rutile germanium oxide
functional: DFT-r2SCAN
volume per atom: 9.3 A^3/atom
expt.: volume 9.20 Å³/atom (diffraction)

Y2Sc3AlN6 (space group C2/m), at 15 GPa
functional: DFT-r2SCAN
volume per atom: 11.2 A^3/atom